- Na2AgTlF6 (space group R3): r²SCAN average volume per atom 14.8 A^3/atom
- C12H9NOS2 (space group No. 14): r2SCAN+D3(BJ) (remark: doubtful: the cell isn't fully relaxed) average volume per atom 10.7 A^3/atom; vs measured: volume = 11.04 Å³/atom (100 K, diffraction)
- VAu (space group No. 123): r²SCAN average volume per atom 15.9 A^3/atom
- Cd4ZnHgSe5Te (space group No. 8), ε_[001] = +3%, uniaxial: HSE average volume per atom 29.3 A^3/atom
- NiCu9 (space group No. 8), ε_[001] = -2%, uniaxial: r²SCAN average volume per atom 11.3 A^3/atom
- VMn2Ge (space group No. 123), biaxial ε∥ = -1.2%, (100) plane: MACE-MPA-0 (machine-learned potential) average volume per atom 12.1 A^3/atom
- C12H12Cl4AgN2 (space group No. 2): r2SCAN+D3(BJ) average volume per atom 11.5 A^3/atom
- NbRhCu4 (space group No. 216): r2SCAN-L average volume per atom 12.9 A^3/atom